DFT results

[PBEsol] Cd2GaTaP4 [Pmm2], Si-for-P substitution (next to 2 Cd and 2 Ta), 1 in 16: substitution energy E_sub = 1.92 eV
[r2SCAN] wurtzite MgO [P63mc], neutral H interstitial, 36-atom cell, O-rich (remark: doubtful): energy of formation = 3.20 eV
[GLLB-SC] SnSSe [Pm], nanosheet, 2 layers: calculated Eg (direct) = 1.687 eV
[r2SCAN] TaNb2V3N6 [P31m]: N(E) within ~0.4 eV of EF = 0.495 states/eV per atom
[LDA] alpha-cristobalite SiO2 [P41212], neutral O vacancy, 24-atom cell: average nearest-neighbor outward relaxation at the defect site = -0.281 Å, largest host-atom relaxation distance = 0.976 Å
[PBE+D3(BJ)] Li3Ga2AlO6 [C2/m], (010) surface, 8.6 Å film: calculated Eg (direct) = 2.698 eV
[LDA] CoAl(10-10) slab [R-3m], 6.3 Å film (remark: doubtful: it includes the strain energy of another functional's geometry): γ_surf = 1.74 J m-2
[vdW-DF-cx] TaW2, thin film exposing the (10-10) face, about 8 Å thick ({211} on the underlying cubic axes): electron work function = 4.43 eV
[PET-OMat-S (machine-learned potential)] ordered Hf0.5Zr0.5(11-20) slab [P-6m2], 6.3 Å film: γ_surf = 1.76 J m-2
[r2SCAN] K2PbP3 [R-3m]: ΔEf = 0.00 eV atom⁻¹
[HSE06@PBE] BiSeI(010) slab [Pnma], 6.3 Å film: electron affinity (EA) = 3.90 eV [observed: BiSeI (Pnma): electron affinity = 4.1 eV (film, UPS ionisation energy minus the measured optical gap)]
[HSE06@PBE] CdZnS2 [R3m], (11-20) surface, 4.0 Å film: E_vac − E_VBM = 6.86 eV